| Compound | Symmetry | System | Method | Remark | Result | observed |
|---|---|---|---|---|---|---|
| CdAl5Co6Si3 | C2/m, No. 12 | two dopants in close proximity | DFT (PBEsol) | - | N(E) within ~0.4 eV of EF 0.626 states/eV per atom; pair interaction energy (negative = attractive) -0.192 eV | - |
| ordered NbWS2.5Se1.5 | Cm, No. 8 | neutral sulfur-site vacancy (V_S) (site 5 of 5), supercell size: 24 atoms | r2SCAN meta-GGA | - | N(E) within ~0.4 eV of EF 0.210 states/eV per atom | - |
| (100)-oriented AuNb8 surface | I4/mmm, No. 139 | 4.8 Å thick layer | SOGGA | - | calculated VBM–CBM gap 0.0 eV | - |
| cubic antiperovskite Ca3GeO | Pm-3m | - | BEEF-vdW | - | average volume per atom 22 Å³/atom | volume = 21.14 Å³/atom (diffraction) |
| FeTaGe | P63mc, No. 186 | - | PBEsol+DMFT | - | max. long-lived d moment (PM state) 0.744 μ_B; largest unscreened (instantaneous) d-shell local moment 1.847 μ_B; effective mass enhancement 1.690 | - |
| (100)-oriented WVTi surface | P4/nmm, No. 129 | 6.2 Å thick layer | DFT-LDA | - | work function φ 3.4 eV | - |
| NiAs-type AlAs | P63/mmc | - | SCAN+rVV10 | - | N(E) within ~0.4 eV of EF 0.183 states/eV per atom | - |
| In2Te5(I) | Cc | - | DFT-LDA | doubtful: it includes the strain energy of another functional's geometry | enthalpy of formation -0.2 eV/atom | In2Te5 (phase not stated): formation enthalpy = -191.7 kJ/mol |